Computed values

compound; space group; system; method; remark; result; measured
PbSi9; I-4m2, tetragonal; -; DFT-PBEsol; doubtful; density of states within about 0.2 eV of the Fermi energy 0.084 states/eV per atom; -
CsHgBr3; Pm-3m; -; DFT-PBE; -; atomic volume 36.6 Å^3/atom; volume = 38.42 Å³/atom (diffraction)
elpasolite CLYC; Fm-3m, cubic; +2% uniaxial strain along [110]; DFT-PBEsol; -; "strain energy 1.038 meV atom⁻¹; applied uniaxial stress (σ > 0 for tension) 0.582 GPa"; -
AuCu3Sb4; P2/m; -; DFT-PBEsol; -; "ρ 9.081 g/cm^3; ⟨dNN⟩ 2.639 angstrom; unit cell dimension a 5.181 angstrom; b lattice parameter 4.213 angstrom; unit cell dimension c 7.328 angstrom; angle between the a and c axes of the conventional cell 90.03 °"; -
Zr6Ir7Ni8Al8; Fm-3m; -; DFT-PBE; -; magnetic moment 0.00 μB/atom; -
La2O5SeTi2; P4/mmm, tetragonal; -; LAK; doubtful: it includes the strain energy of another functional's geometry; ΔHf -3.06 eV/atom; -
Mo2Te8VW; Pm, monoclinic; -; DFT (LDA); -; density of states within about 0.4 eV of the Fermi energy 0.366 states/eV per atom; -
BrINi; R3m, rhombohedral; -1% biaxial strain in the (0001) plane; DFT (LDA); -; max. atomic spin moment ms 1.188 μ_B; -
SbSe3; P4/mmm, tetragonal; +1.8% shear strain between [001] and [100]; DFT (r2SCAN); -; "density of states within about 0.2 eV of the Fermi energy 0.557 states/eV per atom; strain energy 0.301 meV atom⁻¹; tangential stress 0.211 GPa"; -
ordered Sn0.5Ge1.5SiN4; Pm, monoclinic; +4.5% shear strain between [001] and [010]; r2SCAN+rVV10; -; calculated bandgap energy 2.67 eV; -
AlCoO3; R-3, rhombohedral; at 6 GPa; DFT-PBE; -; me* 1.78 m₀; -
O6RuSnSr2; C2/m, monoclinic; -; DFT-PBE; -; "shortest Sn–neighbor distance in the first coordination shell 2.084 angstrom; largest Sn–ligand distance in the first coordination shell 2.094 angstrom"; -
ordered Sc0.25Al0.75N; Cm, monoclinic; -; DFT-PBEsol; -; mean distance d_avg of the 4 nearest atoms from the Sc site 2.038 angstrom; -
B2AsSb; P-4m2; -; MACE-MPA-0 (machine-learned potential); -; bulk modulus 129 GPa; -
TaSbO5; Pmc21; -; DFT-PBEsol; -; bulk modulus 163 GPa; -
Mo3ReS8; Imm2, orthorhombic; -1% biaxial strain in the (010) plane; r2SCAN+D3(BJ); -; "largest Mo–ligand distance in the first coordination shell 2.436 angstrom; lattice strain Δd/d0 of the (010) planes 0.555 %"; -
Co2EuSi2; I4/mmm, tetragonal; -; DFT-PBE; -; calculated bandgap energy 0.00 eV; band gap = 0 eV (a metal, no gap)
O7ScSi2Y; C2, monoclinic; +2% biaxial strain in the (010) plane; PET-OMAD-S+D3(BJ) (machine-learned potential); -; "strain energy 7.770 meV atom⁻¹; half-trace of the in-plane stress tensor (compression negative) 5.197 GPa"; -
Cr6Ge4Sn2Ta; P6/mmm, hexagonal; -; DFT-PBE; -; ΔHf 0.06 eV/atom; -
AgCuZr4; C2/m, monoclinic; +0.75% uniaxial strain along [010]; DFT-PBEsol; -; "density of states within about 0.2 eV of the Fermi energy 0.661 states/eV per atom; strain energy 0.323 meV atom⁻¹; applied uniaxial stress (σ > 0 for tension) 0.757 GPa"; -
MoS4Sn; -; free-standing 2D crystal; DFT-PBEsol; -; workfunction 5.70 eV; -
ordered AlP0.4As0.6; R3m, rhombohedral; -; PET-OMat-S (machine-learned potential); -; "C44 37.13 GPa; Poisson's ratio from the Hill-averaged bulk and shear moduli 0.257; Vickers hardness (empirical model) 6.337 GPa; longitudinal sound speed in the polycrystalline material 6.414 km/s; S-wave velocity of the polycrystalline material 3.667 km/s; θD^el 430.1 K"; -
Sn2FeNbO6; Pmm2; +0.8% uniaxial strain along [010]; rev-vdW-DF2; -; "unit cell dimension a 3.822 angstrom; b lattice parameter 7.858 angstrom; unit cell dimension c 4.593 angstrom; ρ 5.803 g/cm^3; ⟨dNN⟩ 1.965 angstrom; shortest Sn–neighbor distance in the first coordination shell 2.213 angstrom"; -
MgCdSn2O6; R3; +1% biaxial strain in the (0001) plane; DFT-PBE; -; lattice strain Δd/d0 of the (0001) planes -0.814 %; -
cubic CsPbBr3; Pm-3m; +3% uniaxial strain along [110], other dimensions held; PET-OMAD-S (machine-learned potential); -; "strain energy 3.339 meV atom⁻¹; applied uniaxial stress (σ > 0 for tension) 0.866 GPa"; -
anatase-type tin dioxide; -; +2.4% biaxial strain in the (001) plane, other dimensions held; DFT (r2SCAN); -; me* 0.24 m₀; unstrained SnO2 (P42/mnm): electron mass = 0.3 m_e (density-of-states)
MnTe; Cmc21; -; r2SCAN0; -; max. atomic spin moment ms 4.475 μ_B; MnTe (NiAs type, P63/mmc): ordered moment = 5 μB (for Mn)
TaMoSe4; -; sheet; DFT-PBE; without LO-TO splitting; top zone-centre optical mode 303 cm-1; -
Fe3InO6; R3, rhombohedral; +2% biaxial strain in the (0001) plane, other dimensions held; DFT-PBEsol; doubtful; strain energy 10.61 meV atom⁻¹; -
Cu3Se2Te; P3m1, trigonal; -; DFT-PBEsol; -; calculated bandgap energy 0.00 eV; -
HfN6Zr5; C2/m, monoclinic; -1% biaxial strain in the (100) plane; DFT-PBEsol; -; "largest Zr–ligand distance in the first coordination shell 2.295 angstrom; lattice strain Δd/d0 of the (100) planes 0.617 %"; -
Cd3S2Se; Imm2, orthorhombic; -; revPBE+D3; -; ΔHf -0.70 eV/atom; -